Simulation summary

We ran GGA-PBEsol on In2BP3 (P3m1) and found that its enthalpy of formation is 0.11 eV atom⁻¹.

We ran optB88-vdW on Au2Ge (P63/mmc, no. 194) (remark: doubtful: it includes the strain energy of another functional's geometry) and found that its enthalpy of formation is 0.17 eV atom⁻¹.

When NbW2SnSi5 (Cm, no. 8) is calculated with GGA-PBE (remark: doubtful: it includes the strain energy of another functional's geometry), the enthalpy of formation is -0.21 eV atom⁻¹.

We ran PET-OMAD-S (machine-learned potential) on LiZnH2 (P4/mmm, no. 123) and found that its enthalpy of formation is -0.03 eV atom⁻¹.

When ZrGeO4 (Pmma, no. 51) is calculated with PBE+rVV10L (remark: doubtful: it includes the strain energy of another functional's geometry), the enthalpy of formation is -2.51 eV atom⁻¹.

When RuCoSi4 (R-3m, no. 166) is calculated with vdW-DF-cx (remark: doubtful: it includes the strain energy of another functional's geometry), the enthalpy of formation is -0.38 eV atom⁻¹.

When SnVSe4 (Pc) is calculated with GGA-PBEsol, the enthalpy of formation is -0.37 eV atom⁻¹.

We ran GGA-PBE on chalcopyrite ZnGeAs2 (I-42d) and found that its enthalpy of formation is -0.17 eV atom⁻¹. Measurements on it find a formation enthalpy of -73.2 kJ/mol.

When LiMgF3 (Pm-3m) is calculated with PBE+D3(BJ), the enthalpy of formation is -3.14 eV atom⁻¹.

When Cs2AuLuI6 (P4/mmm, no. 123) is calculated with GGA-PBE, the enthalpy of formation is -1.23 eV atom⁻¹.

When MgSiP2 (Pna21) is calculated with PET-MAD-S 1.6 (machine-learned potential), the enthalpy of formation is -0.52 eV atom⁻¹.

We ran MACE-MPA-0 (machine-learned potential) on WS2 (Pmn21, no. 31) (remark: doubtful: it includes the strain energy of another functional's geometry) and found that its enthalpy of formation is -0.65 eV atom⁻¹. Measurements on WS2 (P63/mmc) find a formation enthalpy of -0.8962 eV/atom (thermochemical tables).